r²SCAN predicts that rhombohedral CrO₆OsSr₂ in No. 148 has a cell volume per atom of 12 A^3/atom.
r²SCAN gives trigonal Ag₃BaSb₂ in No. 164 a cell volume per atom of 26 A^3/atom.
r2SCAN+rVV10 predicts that hexagonal Mo₃Te₃Tl₂ in No. 187 has a cell volume per atom of 27 A^3/atom.
r²SCAN gives cubic InLi₂Sn in No. 225 a cell volume per atom of 20 A^3/atom.
r2SCAN+rVV10 gives orthorhombic I₅In₂La in No. 44 a cell volume per atom of 40 A^3/atom.
GGA-PBE gives tetragonal Al₄MgPt₄ in No. 83 a cell volume per atom of 17 A^3/atom.
GGA-PBE gives trigonal Br₃I₃LaNaSn in No. 143 a cell volume per atom of 40 A^3/atom.
r2SCAN+rVV10 predicts that rhombohedral AuS₂Sc in No. 166 has a cell volume per atom of 22 A^3/atom.
r²SCAN gives tetragonal Be₃Co₂Ni in No. 129 a cell volume per atom of 9 A^3/atom.
r2SCAN+rVV10 predicts that orthorhombic FO₇Ta₃ in No. 65 has a cell volume per atom of 14 A^3/atom.
r2SCAN+rVV10 gives Ba2TiPoO6 in Fm-3m a cell volume per atom of 15 A^3/atom.
r²SCAN gives AgHg(CO3)F in P1 a cell volume per atom of 13 A^3/atom.
r²SCAN predicts that hexagonal BaCFLiO₃ in No. 174 has a cell volume per atom of 13 A^3/atom.
r2SCAN+rVV10 gives MgZrBr4Cl2 in C2 a cell volume per atom of 29 A^3/atom.
r²SCAN gives Li5BaCu3 in P6/mmm a cell volume per atom of 23 A^3/atom.
r2SCAN+rVV10 gives Na3SnSb3Te7 in R3 a cell volume per atom of 31 A^3/atom.
GGA-PBEsol gives tetragonal Al₄Au₄Na in No. 97 a cell volume per atom of 20 A^3/atom.
r²SCAN gives YMoB2 in Pnma a cell volume per atom of 13 A^3/atom.
GGA-PBEsol gives tetragonal CaGe₃Pd in No. 107 a cell volume per atom of 19 A^3/atom.
r2SCAN+D4 gives orthorhombic BrLuS in No. 59 a cell volume per atom of 28 A^3/atom.
Experiment gives LaBi2O4I (P4/mmm) a volume of 19.32 Å³/atom (diffraction). r2SCAN+D4 predicts that LaBi2O4I in P4/mmm has a cell volume per atom of 19 A^3/atom.
r2SCAN+rVV10 predicts that monoclinic Sb₃Sn₄ in No. 12 has a cell volume per atom of 29 A^3/atom.
Experiment gives SbI3 (R-3) a volume of 42.20 Å³/atom (diffraction). r2SCAN+rVV10 predicts that monoclinic SbI₃ (antimony(III) iodide) in No. 12 has a cell volume per atom of 42 A^3/atom.
When Rb7NbAs4 (Pmn21) is measured, the volume is 36.18 Å³/atom (diffraction). r2SCAN+rVV10 gives Rb7NbAs4 in Pmn21 a cell volume per atom of 35 A^3/atom.